First-principles data

La3Y3In2GaGe3 (C2, monoclinic) was studied in DFT-r2SCAN, where its formation energy equals -0.8 eV per atom. rock-salt CaO (Fm-3m) (+1.6% uniaxial strain along [110], other dimensions held) was studied in DFT-r2SCAN (remark: without LO-TO splitting), where its highest zone-center phonon frequency equals 286 cm⁻¹. In experiments on unstrained CaO (Fm-3m), the highest zone-centre phonon is 311 cm⁻¹. Within PBEsol+DMFT, CaRhCoP2 (I-4m2) (+3% shear strain between [110] and [001]) is found to have a largest lasting moment of a d shell in the paramagnet of 0.459 μB, a largest instantaneous moment of a d shell of 1.428 μB and a mass enhancement of the quasiparticles of 1.598. Within DFT-r2SCAN, ScBi2SbS6 (P1) is found to have a highest zone-centre vibration of the computed cell of 355.7 cm⁻¹ and an energy of mixing from ScBi3S6 and ScSb3S6 in the R-3 structure of 3.213 meV/atom. SiSn (P63mc) (at 4 GPa) was studied in GW (G0W0@PBE), where its theoretical band gap equals 0.8 eV. Within DFT-HSE06, VIrCo (P63/mmc, hexagonal) (+1.5% biaxial strain in the (0001) plane) is found to have a theoretical band gap of 0.0 eV. Ga4Te3Se3 (P1, triclinic) (at 4 GPa) was studied in DFT-PBEsol (remark: without LO-TO splitting), where its highest zone-center phonon frequency equals 280 cm⁻¹. AgCuIn (I4mm, tetragonal) (-3% biaxial strain in the (100) plane) was studied in r2SCAN+SOC, where its volume equals 17 Å³ per atom. BaRuAs (P4/nmm) (-1% biaxial strain in the (001) plane) was studied in WC (remark: doubtful: it relaxed to a cell whose proportions differ from the given one's by over 8%), where its density of states within about 0.2 eV of the Fermi level equals 0.779 states/eV per atom, its energy relative to the unstrained cell equals 1.687 meV/atom and its mean in-plane stress, positive in tension equals -1.048 GPa. Ag4C2S5O (P1) was studied in DFT-PBEsol, where its bulk modulus equals 27 GPa. Within MACE-MPA-0 (machine-learned potential), MgCd2ZnS4 (R3m, rhombohedral) is found to have an elastic constant C44 of 15.00 GPa, a Poisson's ratio (Hill average) of 0.352, a longitudinal speed of sound in a polycrystal of 4.540 km/s, a transverse speed of sound in a polycrystal of 2.170 km/s and an elastic Debye temperature of 252.0 K. InPO4 (I-4) was studied in DFT-PBEsol, where its formation energy equals -2.0 eV per atom.